Calculated properties

We ran GGA-PBE on tetragonal ordered Mn$_3$Sn$_{0.5}$Ge$_{0.5}$C [P4/mmm] (+1% [001] uniaxial strain) and found that its lattice parameter a is 3.840 Å, its c is 7.777 Å, its density is 7.893 g/cc, its mean nearest-neighbour (NN) spacing is 2.080 Å, its shortest center-to-vertex distance in the Sn coordination polyhedron is 2.715 Å and its maximum distance from Sn to its first-shell neighbors is 2.806 Å. When monoclinic ordered MgS$_{0.25}$Se$_{0.25}$Te$_{0.5}$ [Pm] (Pm-type order, 46% pairs of dissimilar atoms) is calculated with GGA-PBEsol, the lattice parameter a is 7.015 Å, the lattice parameter b is 4.331 Å, the c is 7.510 Å, the density is 3.373 g/cc and the mean nearest-neighbour (NN) spacing is 2.565 Å. When monoclinic Ni$_4$Cd$_3$Si$_3$ [Pm] (+1.6% biaxial strain parallel to (100)) is calculated with GGA-PBEsol, the lattice parameter a is 5.379 Å, the lattice parameter b is 3.948 Å, the c is 6.927 Å, the density is 7.409 g/cc, the mean nearest-neighbour (NN) spacing is 2.405 Å and the shortest center-to-vertex distance in the Cd coordination polyhedron is 2.595 Å. We ran GGA-PBEsol on B1 silver(I) bromide and found that its lattice parameter a is 5.669 Å, its density is 6.847 g/cc and its mean nearest-neighbour (NN) spacing is 2.834 Å. As measured, it has a = 5.77 Å (fcc) and a density of 6.47 g/cm³ (face centered cubic). We ran GGA-PBE on orthorhombic La$_3$NbO$_7$ [Cmcm] (+3% biaxial strain parallel to (001)) and found that its lattice parameter a is 11.54 Å, its lattice parameter b is 7.863 Å, its c is 7.691 Å, its density is 5.918 g/cc, its mean nearest-neighbour (NN) spacing is 2.193 Å and its shortest center-to-vertex distance in the La coordination polyhedron is 2.400 Å. In the lab, La3NbO7 (Cmcm) shows a = 11.167, b = 7.629, c = 7.753 Å (diffraction, on the paper's own axes). When cubic tricesium hexafluoroaluminate (+2% [111] uniaxial strain) is calculated with GGA-PBEsol, the lattice parameter a is 9.226 Å, the density is 4.566 g/cc, the mean nearest-neighbour (NN) spacing is 2.207 Å, the shortest center-to-vertex distance in the Cs coordination polyhedron is 2.787 Å, the maximum distance from Cs to its first-shell neighbors is 3.420 Å and the mean lateral strain ε$_{lat}$ is -0.894 %. Measurements on unstrained Cs3AlF6 (Fm-3m) find a = 9.323 Å (diffraction). We ran GGA-PBE on Dy2FeGa8 [P4/mmm] and found that its lattice parameter a is 4.239 Å and its c is 11.19 Å. Experimentally, it has a = 4.229, c = 11.097 Å (Ho2CoGa8 type). When TmCr4Zn8 [I4/mmm] is calculated with GGA-PBE, the lattice parameter a is 9.230 Å and the c is 4.680 Å. When In3NPAs [P3m1] (-0.75% uniaxial strain along [0001]) is calculated with GGA-PBE, the lattice parameter a is 4.050 Å, the c is 9.986 Å, the density is 5.436 g/cc, the mean nearest-neighbour (NN) spacing is 2.395 Å, the shortest center-to-vertex distance in the N coordination polyhedron is 2.170 Å and the maximum distance from N to its first-shell neighbors is 2.399 Å. When ceria (cerium dioxide) [Fm$\bar{3}$m] is calculated with GGA-PBE, the lattice parameter a is 5.464 Å, the density is 7.009 g/cc and the mean nearest-neighbour (NN) spacing is 2.366 Å. When CeO2 (Fm-3m) is measured, a = 5.412 Å (cubic) and the density is 7.13 g/cm³ (fluorite). We ran LDA on diamond-cubic germanium (external pressure of 1.5 GPa) and found that its lattice parameter a is 5.581 Å, its density is 5.549 g/cc, its mean nearest-neighbour (NN) spacing is 2.417 Å and its avg. NN distance at the Ge site (4 neighbors) is 2.417 Å. As measured, Ge (diamond, Fd-3m) at ambient pressure has a = 5.658 Å (table headed low temperature). As measured, Ge (α, Fd-3m) at ambient pressure has a density of 5.32 g/cm³. When cubic TiGe$_2$TaO$_6$ [Fm$\bar{3}$m] is calculated with GGA-PBEsol, the lattice parameter a is 7.833 Å, the density is 6.498 g/cc, the mean nearest-neighbour (NN) spacing is 2.111 Å, the shortest center-to-vertex distance in the Ta coordination polyhedron is 1.973 Å and the maximum distance from Ta to its first-shell neighbors is 1.973 Å. We ran r2SCAN+D3(BJ) on AlB3N4 [Imm2] (at 3 GPa) and found that its lattice parameter a is 2.613 Å, its lattice parameter b is 25.69 Å, its c is 4.466 Å, its density is 2.557 g/cc, its mean nearest-neighbour (NN) spacing is 1.492 Å and its shortest center-to-vertex distance in the B coordination polyhedron is 1.396 Å. We ran GGA-PBEsol on orthorhombic In$_2$B$_2$P$_3$As [Pmm2] (+0.75% biaxial strain parallel to (100)) and found that its lattice parameter a is 3.540 Å, its lattice parameter b is 7.313 Å, its c is 5.641 Å, its density is 4.765 g/cc, its mean nearest-neighbour (NN) spacing is 2.178 Å and its shortest center-to-vertex distance in the In coordination polyhedron is 2.487 Å. We ran GGA-PBEsol on HfZrNbN3 [I4mm] and found that its lattice parameter a is 3.164 Å, its c is 13.47 Å, its density is 9.970 g/cc, its mean nearest-neighbour (NN) spacing is 2.199 Å, its shortest center-to-vertex distance in the N coordination polyhedron is 2.146 Å and its maximum distance from N to its first-shell neighbors is 2.340 Å. When orthorhombic WMoIrAg [Pmm2] (-0.8% [100] uniaxial strain) is calculated with LDA, the lattice parameter a is 2.716 Å, the lattice parameter b is 4.453 Å, the c is 4.902 Å, the density is 16.24 g/cc, the mean nearest-neighbour (NN) spacing is 2.716 Å and the shortest center-to-vertex distance in the Mo coordination polyhedron is 2.716 Å. When rhombohedral BiRu$_2$AsO$_6$ [R3] is calculated with GGA-PBEsol, the lattice parameter a is 5.625 Å, the c is 12.64 Å, the density is 8.371 g/cc, the mean nearest-neighbour (NN) spacing is 2.035 Å, the shortest center-to-vertex distance in the As coordination polyhedron is 2.001 Å and the maximum distance from As to its first-shell neighbors is 2.001 Å. We ran GGA-PBEsol on trigonal TiSi$_2$C$_3$ [P3m1] (-4.5% biaxial strain parallel to (0001)) and found that its lattice parameter a is 3.006 Å, its c is 15.97 Å, its density is 3.722 g/cc, its mean nearest-neighbour (NN) spacing is 1.868 Å, its shortest center-to-vertex distance in the C coordination polyhedron is 1.841 Å and its maximum distance from C to its first-shell neighbors is 2.071 Å. We ran GGA-PBEsol on LiGaW2O8 [P2/c] and found that its lattice parameter a is 9.306 Å, its lattice parameter b is 5.657 Å, its c is 4.891 Å, its density is 7.382 g/cc, its mean nearest-neighbour (NN) spacing is 1.860 Å and its angle β between the conventional lattice vectors a and c is 90.41 °. We ran GGA-PBEsol on monoclinic lutetium tantalate [Pc] and found that its lattice parameter a is 5.165 Å, its lattice parameter b is 5.083 Å, its c is 5.529 Å, its density is 9.651 g/cc, its mean nearest-neighbour (NN) spacing is 1.958 Å and its angle β between the conventional lattice vectors a and c is 95.40 °. As measured, LuTaO4 (phase not stated) has a density of 9.75 g/cm³. We ran r²SCAN on B20 RhSi [P213] and found that its lattice parameter a is 4.682 Å, its density is 8.476 g/cc and its mean nearest-neighbour (NN) spacing is 2.480 Å. When RhSi (P213) is measured, a = 4.69 Å (B20) and the density is 8.513 g/cm³ (cubic). When hexagonal silicon carbide [P6$_3$mc] (+1% biaxial strain parallel to (0001)) is calculated with GGA-PBEsol, the lattice parameter a is 3.111 Å, the c is 40.23 Å, the density is 3.159 g/cc, the mean nearest-neighbour (NN) spacing is 1.894 Å, the shortest center-to-vertex distance in the Si coordination polyhedron is 1.891 Å and the maximum distance from Si to its first-shell neighbors is 1.902 Å. Experiment gives unstrained SiC (phase not stated) a density of 3.22 g/cm³ (298 K). We ran PBE+D3(BJ) on 1T-SnSSe and found that its lattice parameter a is 3.753 Å, its c is 5.911 Å, its density is 5.290 g/cc, its mean nearest-neighbour (NN) spacing is 2.643 Å, its shortest center-to-vertex distance in the Sn coordination polyhedron is 2.615 Å and its maximum distance from Sn to its first-shell neighbors is 2.700 Å. We ran GGA-PBEsol on tetragonal Na$_2$Zn$_2$CSe [P4mm] and found that its lattice parameter a is 3.840 Å, its c is 7.116 Å, its density is 4.237 g/cc, its mean nearest-neighbour (NN) spacing is 2.448 Å, its shortest center-to-vertex distance in the Se coordination polyhedron is 2.795 Å and its maximum distance from Se to its first-shell neighbors is 2.867 Å.